When RuPt (space group P4/mmm) is calculated with LDA (remark: without LO-TO splitting), the highest optical phonon frequency at Γ is 220 1/cm. When BaVF6 (space group R-3m) is calculated with r2SCAN, the heat of formation is -3.6 eV per atom. We ran TPSS on SnInAg (space group Ima2, No. 46) (remark: doubtful: it includes the strain energy of another functional's geometry) and found that its heat of formation is 0.0 eV per atom. We ran Buckingham (force field) on anatase (titanium dioxide) (ε_[110] = +0.5%, uniaxial) and found that its cell volume per atom is 11 Å3/atom. Measurements on unstrained TiO2 (I41/amd) find a volume of 12.01 Å³/atom (diffraction). When AuRb₃I₂ (space group I4/mmm, No. 139) is calculated with r2SCAN (remark: doubtful), the mh* (harmonic average over directions) is 2.073 m0. When GaPt₄Ba (space group F4̄3m, No. 216) is calculated with PBEsol, the cell volume per atom is 19 Å3/atom. When Ca₂Ba₂As₂O (space group I4/mmm, No. 139) is calculated with SevenNet-0 (machine-learned potential), the lowest zone-centre optic mode frequency (negative when imaginary) is 53.16 1/cm. When AlB7N8 (space group P3m1) (+0.5% biaxial strain in the (0001) plane) is calculated with PBEsol (remark: without LO-TO splitting), the highest optical phonon frequency at Γ is 1253 1/cm. When sulfuric acid (H₂SO₄) (space group C2/c, No. 15) (under 3 GPa pressure) is calculated with DD-r²SCANH, the calculated Eg^dir is 11.92 eV. When Pb₄SeS₂Te (space group Cmmm, No. 65) is calculated with LDA, the bulk modulus B is 59 GPa. We ran r²SCAN+rVV10 on hexagonal close-packed nickel and found that its density of electronic states g(E) within roughly 0.2 eV on either side of the Fermi level is 1.462 states/eV per atom, its average Fermi velocity is 2.653 10⁵ m/s, its DOS spin polarization near EF is -79.94 % and its largest local magnetic moment (spin contribution) is 0.695 μB. In experiments on Ni (Fm-3m), the ordered moment is 0.62 μB (for Ni, neutron scattering). When Pt₂TaSSe₅ (space group P3m1, No. 156) (-0.8% (0001) biaxial strain) is calculated with HSE12+SOC, the calculated band gap is 0.0 eV. We ran rev-vdW-DF2 on Al₂Ga₂Ba₂Se₇S (space group Cm, No. 8) and found that its energy relative to the composition-weighted average of BaGaAlS₄ and BaGaAlSe₄ in their P4/nbm forms is 1.834 meV per atom. We ran rSCAN on PtCuAl6 (space group P4/mmm) and found that its density of electronic states g(E) within roughly 0.2 eV on either side of the Fermi level is 0.370 states/eV per atom. We ran PBEsol on ordered AlP₀.₆Sb₀.₄ (space group I4̄m2, No. 119) and found that its bulk modulus B is 71 GPa. When BiRb₂SbO₄ (space group C2, No. 5) (+3% strain along [100], no Poisson relaxation) is calculated with RS-DDH+SOC, the calculated Eg^dir is 3.848 eV. We ran rVV10 on PtSiS₃ (space group C2/m, No. 12) and found that its bulk modulus B is 32 GPa. When NiRhMg₄ (space group I422, No. 97) is calculated with HSE06, the lowest zone-centre optic mode frequency (negative when imaginary) is 89.20 1/cm. When ScIrGa2 (space group Cmcm) (+3% uniaxial strain along [010]) is calculated with r²SCAN+D3(BJ)-ATM, the cell volume per atom is 17 Å3/atom. We ran r2SCAN on ordered Mg₀.₅Zn₀.₅O (space group P3m1, No. 156) (+4.5% strain along [0001], no Poisson relaxation) and found that its strain energy per atom is 13.51 meV per atom and its uniaxial stress (tension positive) is 8.343 GPa. We ran TM on HfTa2C3 (space group Immm) and found that its cell volume per atom is 11 Å3/atom. When bismuth sulfochloride (BiSCl) (space group P3m1, No. 156) is calculated with HSE06+D3, the lowest zone-centre optic mode frequency (negative when imaginary) is 95.51 1/cm. When zinc blende mercury telluride (+0.5% (110) biaxial strain) is calculated with PBEsol (remark: doubtful), the Tr(κL)/3 at 300 K is 2.280 W m⁻¹ K⁻¹ and the average κL at 300 K (isotopically pure) is 2.290 W m⁻¹ K⁻¹. As measured, HgTe (F-43m) has a thermal conductivity of 2 W/(m K) (298 K, undoped). When Li3UO4 (space group I4/mmm) (+3% uniaxial strain along [100]) is calculated with PBEsol, the largest local magnetic moment (spin contribution) is 0.780 μB, the strain energy per atom is 5.447 meV per atom and the uniaxial stress (tension positive) is 5.424 GPa. When PtTl₂F₆ (space group Fm3̄m, No. 225) (keeping the Cs₂PtF₆ lattice) is calculated with vdW-DF2, the calculated band gap is 2.2 eV. When Ga₂AlLi₃O₆ (space group P3̄1m, No. 162) is calculated with HISS, the conduction-band effective mass is 0.49 m0. We ran r2SCAN on AlGa₂P₂As (space group Cm, No. 8) (+1.6% strain along [100], no Poisson relaxation) and found that its static k value is 11. When gallium(III) sulfide (Ga₂S₃) (space group R3̄, No. 148) is calculated with PBEsol (remark: doubtful), the static k value is 28. When Ga2S3 (γ, F-43m) is measured, the static permittivity is 7.5 (298 K, infrared reflectivity). We ran r2SCAN on GaCuNb₄ (space group I422, No. 97) and found that its lowest zone-centre optic mode frequency (negative when imaginary) is 106.8 1/cm. We ran LDA on B₄As₃P (space group Cm, No. 8) and found that its energy relative to the composition-weighted average of BP and BAs in their P63mc forms is 11.85 meV per atom. We ran optB88-vdW on Nb₂V (space group P3̄m1, No. 164) and found that its cell volume per atom is 17 Å3/atom. When SnPtS₄ (space group C2/m, No. 12) is calculated with HSE06+D3(BJ), the maximum zone-centre vibrational frequency of the computational cell is 362.3 1/cm.